First-principles data

At the GGA-PBEsol level, rock-salt OZn (Fm-3m) (ε = -1.5% along [111], all other strain components zero) shows a theoretical lowest direct band-gap energy E_dir of 2.350 eV. When unstrained OZn (hexagonal, P63mc) is measured, the band gap is 3.35 eV.
At the DFT-LDA level, INiO6Rb (P312) (pressurized to 3 GPa) shows a theoretical lowest direct band-gap energy E_dir of 1.210 eV.
According to ωB97X, IrAuS4 (P2/m) (+2.25% biaxial strain in the (001) plane, other dimensions held) has a theoretical lowest direct band-gap energy E_dir of 6.070 eV.
At the GW (G₀W₀@r2SCAN) level, C5H5BO4 (P2_1/c) ((001) in-plane biaxial strain of -1.2%) shows a theoretical lowest direct band-gap energy E_dir of 5.288 eV.
At the PBEsol0 level, NaAlW2O8 (P-3m1) (on the lattice of InAlW2O8) shows a theoretical lowest direct band-gap energy E_dir of 6.766 eV and a 50th-percentile optical transition energy of 10.95 eV.
According to M06-2X, GaInS3 (P6_1) ((0001) in-plane biaxial strain of +2%) has a theoretical lowest direct band-gap energy E_dir of 5.708 eV. When unstrained GaInS3 (P61) is measured, the band gap is 2.73 eV (imaging spectroscopic ellipsometry).
According to HSE, BrO6SrTl (P312) (fixed SrTlO6I cell) has a theoretical lowest direct band-gap energy E_dir of 2.367 eV, a VRH shear modulus G of 31.96 GPa, a Young's modulus (Voigt–Reuss–Hill average) of 82.68 GPa, a C11 of 158.6 GPa, a C12 of 84.87 GPa and a C13 of 25.72 GPa.
According to BLYP+D3(BJ), F6NO2P (C2/m) ((001) in-plane biaxial strain of +1%) has a theoretical lowest direct band-gap energy E_dir of 2.916 eV.
According to HSE06+D3, C8H8Br4 (P2_1/c) has a theoretical lowest direct band-gap energy E_dir of 4.604 eV and a hole effective mass (harmonic mean over directions) of 1.627 mₑ.
At the HSE06+D3(BJ) level, C14H8Se2 (P2_1/c) (+2% biaxial strain in (100), no Poisson relaxation) shows a theoretical lowest direct band-gap energy E_dir of 3.172 eV and a hole effective mass (harmonic mean over directions) of 3.014 mₑ.
At the HLE17 level, Be2CdSe3 (Cc) shows a theoretical lowest direct band-gap energy E_dir of 3.148 eV.
At the GGA-PBEsol level, Ca2MgSe3 (Immm) shows a theoretical lowest direct band-gap energy E_dir of 2.455 eV.